Calculated properties

r2SCAN+rVV10 gives orthorhombic NbCu2CsTe4 [Pna2_1] a G of 12 GPa and a modulus of elasticity in tension of 31 GPa.

the study of a defect (r2SCAN+rVV10, against HSE06's band edges) predicts that a bromine interstitial defect (Br_i) in rhombohedral SnPbTe2 [R-3m] has a defect formation energy for a midgap Fermi level, minimized over the allowed atomic chemical potentials of 2.32 eV and an interstitial formation energy at mid-gap (elemental reference) of 1.19 eV.

PBEsol predicts that TaNb8 [I4/mmm] has a calculated density of 9.71 g/cm3, an energy above the convex hull of competing phases of 2 meV per atom and a total DOS at the Fermi energy of 1.46 per eV per atom.

G0W0@r2SCAN (with r2SCAN's spin-orbit coupling added) gives InSiSe3 [R-3] a calculated E_g^dir (G0W0+SOC) of 2.19 eV and a calculated E_g,dir − E_g (G0W0+SOC) of 0.31 eV.

r2SCAN gives CdBeSe2 [Pna21] an electronic part of the relative permittivity at the r²SCAN level of 6.07.

r2SCAN+D4 gives NbS3-I an exfoliation energy of 16.9 meV Å⁻² and an E_exf (no vdW term) of 4.2 meV Å⁻².

r2SCAN+rVV10 predicts that orthorhombic W2Nb2Ta [Cmcm] has an average volume per atom of 16.9 A^3/atom.

r2SCAN gives a (001)-oriented triclinic Zn4Ag7Mg surface [P-1] an E_vac − E_F of 4.55 eV.

r2SCAN gives a (151)-oriented orthorhombic SnCd2Rh3 surface [Cmmm] a surface energy per unit area of 1.54 J m⁻².

r2SCAN predicts that tetragonal ordered Ba0.25Sr0.75TiO3 [P4/mmm] has a formation energy per atom of -3.45 eV/atom.

r2SCAN+rVV10 predicts that Ba(C3H2O3N3)2·2H2O [P-1] has an average volume per atom of 9.5 A^3/atom.

the study of a defect (r2SCAN+rVV10, against HSE06's band edges) gives arsenic substituting for sulfur (As_S) in triclinic ordered Sb2Se2.25S0.75 [P-1] a defect formation energy for a midgap Fermi level, minimized over the allowed atomic chemical potentials of 0.49 eV.

r2SCAN predicts that monoclinic TiCaGeO5 [C2/c] has an energy of the self-trapped electron level below the conduction band edge of 1.21 eV, an E_ST (electron) of 0.36 eV and an energy level below the CBM of an electron self-trapped on Ti of 1.21 eV.

When ZnCN2 (I-42d) is measured, the band gap is 4.32 eV (indirect gap). HSE06 predicts that tetragonal ZnCN2 [I-42d] has a calculated band gap of 4.94 eV.

r2SCAN predicts that zircon-type ErPO4 has a position of the hole polaron level relative to the valence band edge of 1.64 eV and a hole self-trapping energy of 0.52 eV.

In experiments on SnCu2S3 (Cc), the density is 4.708 g/cm³ (monoclinic, single crystal, X-ray density). B3LYP gives monoclinic SnCu2S3 [Cc] a calculated E_g^dir of 0.90 eV, a calculated density of 4.40 g/cm3 and an energy above the convex hull of competing phases of -18 meV per atom.

r2SCAN gives the (301) surface of Ti4VSi3 [I4/mcm] a surface energy per unit area of 2.38 J m⁻².

In the lab, InKSe2 (C2/c) shows a band gap of 2.71 eV (film, UV/visible spectroscopy). r2SCAN gives tetragonal InKSe2 [I-42d] a calculated band gap of 1.86 eV.

r2SCAN+rVV10 gives tetragonal Sc5Se4 [I4/m] (without spin polarization) an average volume per atom of 21.3 A^3/atom.

In the lab, La3TaO7 (Cmcm) shows a band gap of 4.6 eV (orthorhombic weberite). HSE06 gives weberite-type La3TaO7 [Cmcm] a calculated E_g^dir of 5.21 eV, a calculated band gap including spin-orbit coupling of 5.07 eV, a calculated density of 7.16 g/cm3 and an energy above the convex hull of competing phases of -44 meV per atom.

HSE06 gives spinel Sc2MgTe4 a calculated band gap of 1.16 eV.

r2SCAN gives Zr3C2 [Fddd] a K_0 of 162 GPa.

r2SCAN+rVV10 predicts that orthorhombic Al2GeTe [Pmc2_1] has a calculated band gap of 1.04 eV.

r2SCAN gives Li2Nb4O11 [C2/c] an average volume per atom of 12.1 A^3/atom.